Calculated properties

When Mn4Fe2PbSi in P-4m2 is calculated with r2SCAN meta-GGA, the theoretical band gap is 0.00 eV.
We ran HSE06 hybrid DFT on CaPbTe2 in P4/mmm and found that its theoretical band gap is 1.47 eV.
We ran HSE06 hybrid DFT on KAgO2 in C2/m and found that its theoretical band gap is 2.50 eV.
When CoZr4N5 in I4/m is calculated with LDA (VWN) (remark: not the ground state), the theoretical band gap is 0.00 eV.
When Mo2TiSe6 in C2/m is calculated with rev-vdW-DF2, the theoretical band gap is 0.00 eV.
We ran WC on ordered Hf0.5Ti0.5GeO4 in C2/m and found that its theoretical band gap is 1.41 eV.
When CuAsO4 in C2/m is calculated with r2SCAN+D4, the theoretical band gap is 0.68 eV.
We ran HSE06 hybrid DFT on InAl5As3P3 in P3m1 (at 1.5 GPa) and found that its theoretical band gap is 1.24 eV.
When Sr2LaNbO6 in C2/m is calculated with HSE06 hybrid DFT, the theoretical band gap is 4.68 eV.
When GdBi2O4Cl in P4/mmm is calculated with HSE06 hybrid DFT, the theoretical band gap is 2.36 eV. In the lab, it shows a band gap of 2.34 eV (powder, diffuse reflectance).
When beta-MgMoO4 (-1.5% biaxial strain in the (001) plane) is calculated with BEEF-vdW, the theoretical band gap is 3.84 eV. When MgMoO4 (C2/m) is measured, the optical gap is 4.97 eV (the energy at which the edge's Urbach tails converge, from 100 to 500 K, by optical absorption, on a single crystal).
We ran r2SCAN meta-GGA on In2GaPBi2 in I-4m2 (on the lattice of In2GaPSb2) and found that its theoretical band gap is 0.00 eV.
When a 2D slab of ordered Hf0.75Ti0.25S2 (+3% biaxial strain in its plane) is calculated with GW (G₀W₀@PBE), the theoretical band gap is 2.66 eV.
We ran PBEsol+DMFT on Sc4IrNi2Zn in R-3m and found that its theoretical band gap is 0.00 eV.
When C12H4N2Se2 in P-1 (on the lattice of C12H4N2S2) is calculated with HISS, the theoretical band gap is 1.04 eV.
We ran HSE06 hybrid DFT on TiPtIn in P63/mmc and found that its theoretical band gap is 0.00 eV.
We ran HSE06 hybrid DFT on Cu3Fe7Ni2Pd2 in P4mm and found that its theoretical band gap is 0.00 eV.
We ran GGA-PBEsol on Y2Mo2C3 in C2/m and found that its theoretical band gap is 0.00 eV.
We ran PBEsol+DMFT on V2AlC MAX phase in P63/mmc (-0.8% biaxial strain in the (11-20) plane) and found that its theoretical band gap is 0.00 eV. In experiments on unstrained V2AlC (MAX phase, P63/mmc), the band gap is 0 eV (a metal, no gap).
We ran GGA-PBEsol on Ca4Bi2O in I4/mmm (+2.4% shear strain between [001] and [100]) and found that its theoretical band gap is 0.69 eV.
When Fr5BrClI3 in P-1 (P1 order with 42% unlike pairs) is calculated with r2SCANh, the theoretical band gap is 4.58 eV.
We ran TASK on NaSeO4 in P-1 and found that its theoretical band gap is 4.50 eV.
When MnCoPd2Ni8 in P-1 is calculated with HSE06 hybrid DFT, the theoretical band gap is 0.00 eV.
When MgMnCuPt in F-43m is calculated with HSE06 hybrid DFT (remark: not the ground state), the theoretical band gap is 0.00 eV.
When AlBNSb in P3m1 is calculated with rVV10, the theoretical band gap is 0.00 eV.
When In3Al3P4As2 in P3m1 (+3% biaxial strain in the (0001) plane, other dimensions held) is calculated with DD-r2SCANH, the theoretical band gap is 1.66 eV.
We ran HSE06 hybrid DFT on GaAl2As3 in P3m1 and found that its theoretical band gap is 1.98 eV.
We ran GW (G₀W₀@r2SCAN) on gamma-InSe in R3m (-2.4% biaxial strain in the (10-10) plane) and found that its theoretical band gap is 1.34 eV. In the lab, unstrained InSe (γ, R3m) shows a band gap of 1.25 eV (single crystal, 298 K, PL peak energy, exfoliated multilayer flake about 20 nm thick, photoluminescence).
When Sn2H2Cl4 in P21/c (+2% biaxial strain in the (001) plane) is calculated with PBE0, the theoretical band gap is 5.10 eV.
We ran r2SCAN+D3(BJ) on Mg6SnAl in P4/mmm (+1% biaxial strain in the (100) plane) and found that its theoretical band gap is 0.00 eV.
We ran HSE06 hybrid DFT on InPbSb in P63mc (on the lattice of InSnSb) and found that its theoretical band gap is 0.00 eV.
When C26H16O2 in P21/c (+3% biaxial strain in the (010) plane) is calculated with HSE06+D3(BJ), the theoretical band gap is 2.64 eV.